Computed values

MgAl10O16 in #160 (uniaxially strained by +0.8% along [1-100]) was studied in GW (G₀W₀@r2SCAN), where its calculated VBM–CBM gap equals 7.55 eV.

VWMoPd in #129 was studied in DFT-HSE06, where its calculated VBM–CBM gap equals 0.00 eV.

Hf2Sn3S2Se8 in P3m1 was studied in r2SCAN0, where its calculated VBM–CBM gap equals 2.15 eV.

Within r2SCAN0, C10H8BCl2N2 in #2 (at p = 4 GPa) is found to have a calculated VBM–CBM gap of 1.01 eV.

Within DFT (LDA), ordered MgS0.25Se0.5Te0.25 in #25 (at p = 2 GPa) is found to have a calculated VBM–CBM gap of 2.00 eV.

Within sX-LDA, Sn2ZnCdTe4 in P3m1 (+2% biaxial strain in the (0001) plane) is found to have a calculated VBM–CBM gap of 0.40 eV.

Within DFT (LDA), ordered AgCd0.5Zn1.5GaS4 in #1 is found to have a calculated VBM–CBM gap of 1.24 eV.

In2GaP2As in Imm2 was studied in HSE06@PBE, where its calculated VBM–CBM gap equals 1.01 eV.

CrSiO3 in Pmma (spins up-up-down) was studied in DFT-HSE06, where its calculated VBM–CBM gap equals 3.37 eV.

Within DFT-HSE06, ordered Sr0.5Ca0.5Mg2O3 in #12 is found to have a calculated VBM–CBM gap of 4.98 eV.

Within HSEsol, WTa2Se6 in #187 is found to have a calculated VBM–CBM gap of 0.00 eV.

Within DFT-HSE06, Ni9GeSb2 in #123 (uniaxial strain ∥ [001]: -3%, transverse dimensions constant) is found to have a calculated VBM–CBM gap of 0.00 eV.

Within DFT-r2SCAN, PdCo2PtGe2 in Amm2 (at 3 GPa) is found to have a calculated VBM–CBM gap of 0.00 eV.

hexagonal NiSe in P63/mmc was studied in SOGGA, where its calculated VBM–CBM gap equals 0.00 eV.

Within WC, AlAgF6 in #148 (remark: doubtful: a missing or small moment may come from starting with too little spin, or none) is found to have a calculated VBM–CBM gap of 0.00 eV.

Ca3Y in #129 was studied in DFT-HSE06, where its calculated VBM–CBM gap equals 0.00 eV.

SnPt2S4Se2 in P3m1 was studied in vdW-DF-cx, where its calculated VBM–CBM gap equals 0.51 eV.

Within HSE06+D3, He in #225 is found to have a calculated VBM–CBM gap of 20.46 eV.

CsRb2AsO4 in #121 was studied in DFT (LDA), where its calculated VBM–CBM gap equals 3.02 eV.

Within DFT-HSE06, MgBePbSiAs4 in #5 is found to have a calculated VBM–CBM gap of 0.74 eV.

Within B3LYP, MgMnO3 in #63 (remark: not the ground state) is found to have a calculated VBM–CBM gap of 3.08 eV.

V2Ta3Si4 in #14 was studied in DFT-HSE06, where its calculated VBM–CBM gap equals 0.00 eV.

ordered Hf0.5Zr0.5Mo2O8 in #6 (+1.6% equibiaxial strain in (001), other strain components zero) was studied in DFT-HSE06, where its calculated VBM–CBM gap equals 4.73 eV.

Hf2CoCu3Al2 in #156 (uniaxially strained by -0.8% along [11-20]) was studied in DFT-HSE06, where its calculated VBM–CBM gap equals 0.00 eV.

PN2Cl5 in #1 was studied in PBEsol0, where its calculated VBM–CBM gap equals 5.15 eV.

C14H14N4Se6 in P-1 was studied in r2SCAN+D3(BJ)-ATM, where its calculated VBM–CBM gap equals 0.00 eV.

Within DFT (LDA), TaZrTi2O8 in P422 is found to have a calculated VBM–CBM gap of 0.00 eV.

Heusler NbCo2Al (at p = 8 GPa) was studied in DFT-HSE06, where its calculated VBM–CBM gap equals 0.00 eV.

Measurements on unstrained CdSiP2 (I-42d) find a band gap of 2.2 eV. Within mTASK, CdSiP2 chalcopyrite (uniaxial strain ∥ [110]: -2.4%, transverse dimensions constant) is found to have a calculated VBM–CBM gap of 2.28 eV.

BaYCu2Ga2 in #164 was studied in DFT-r2SCAN, where its calculated VBM–CBM gap equals 0.00 eV.

ordered Mg0.5Cd0.5Cl in #166 was studied in r2SCAN+rVV10, where its calculated VBM–CBM gap equals 0.00 eV.

Within HSE12s, ordered Hf0.5Zr0.5Ta2MoC3 in #6 is found to have a calculated VBM–CBM gap of 0.00 eV.